compound, space group, functional, result, experimental value
LaY₄Al₅, P4/mmm, DFT (r2SCAN), "L* 83; a* coordinate in CIELAB color space 1; CIELAB b* 1; CIE 1976 a,b chroma 2", -
CH₃LaO₇S, P4₃, r²SCAN+rVV10, "hole effective mass m_h* in the (001) plane 9.0 mₑ; c-axis hole mass m_h,c 3.0 mₑ", -
CsH₂SI, Pmma, r²SCAN + spin-orbit coupling, spin-splitting energy ΔE (VB) 0.00 meV; k-linear spin-splitting coefficient of the valence band 0.00 eV Å; magnitude of the conduction-band spin splitting 0.00 meV; conduction-band spin-splitting coefficient α 0.00 eV Å, -
FeSn₂F₆, P2₁/c, r²SCAN+U, electron DOS effective mass 1.5 mₑ; N_C (300 K) 4.6e+19 cm⁻³; spacing of the two lowest conduction bands in the spin channel of the CBM 0.02 eV; hole DOS effective mass 34 mₑ; VB effective density of states at 300 K 5e+21 cm⁻³; energy separation to the next valence band of the same spin 1.38 eV, -
C₁₀H₁₆ClN, P2₁, r²SCAN+rVV10, mean Bader atomic volume of carbon 10.6 Å^3; mean Bader atomic volume of hydrogen 6.4 Å^3; mean Bader atomic volume of nitrogen 10.7 Å^3; mean Bader atomic volume of chlorine 35.3 Å^3, -
Hf₂ZnGa, Amm2, DFT (r2SCAN), total DOS at the Fermi energy calculated with SOC 0.61 per eV per atom, -
CrFe₂Ir, I-4m2, r²SCAN + spin-orbit coupling, magnetocrystalline anisotropy coefficient -2.64 MJ/m³; magneto-crystalline anisotropy energy E_MCA -0.28 meV per magnetic atom; spin magnetization 0.72 T, -
Cs3NdMo3O12, Pnma, DFT (r2SCAN), average volume per atom 20.2 Å³ per atom, volume 19.86 Å³/atom (diffraction)
LiSrVF₆, P-31c, r²SCAN+U, shortest V–F distance 1.94 Å; shortest Li–F distance 2.03 Å; shortest Sr–F distance 2.43 Å, -
Sc₂HfRh₄Zn, R-3m, DFT (r2SCAN), unscreened Drude plasma energy 3.36 eV; smallest eigenvalue of the unscreened plasma frequency tensor 3.27 eV; lowest plasmon excitation energy 12.32 eV; localised surface plasmon Q factor (−ε_1/ε_2) for 633 nm light 0.21; solar-weighted absorptance of an optically thick sample 44 %; luminous transmittance of a 10 nm thick film 39 %, -
CoNi15Al4, P4/mmm, DFT (r2SCAN), bare plasma frequency ω_pl 3.74 eV; Fermi-surface rms average of v_F 3.27 ×10⁵ m/s; product of resistivity and mean free path 13.4 ×10⁻¹⁶ Ω m²; minimum plasma energy ħω_p 2.93 eV; highest plasma frequency ω_p in any direction 4.09 eV; ρλ product along the best axis 11.3 ×10⁻¹⁶ Ω m², -
Ra₂PBr, R-3m, hybrid DFT (HSE06), computed bandgap 1.93 eV, -
SrPd(SeO3)2, C2/c, DFT (r2SCAN), electron effective mass along b 1.4 mₑ, -
Ba6SrIr, C2/c, DFT (r2SCAN), magnetic moment per atom 0.11 μ_B/atom, -
SrZnGa, Imm2, DFT (r2SCAN), ΔH_f -0.43 eV atom⁻¹, -
TiH₂Cl₃, P6₃/mmc, r²SCAN+U+rVV10, energy separation to the next valence band of the same spin 0.00 eV, -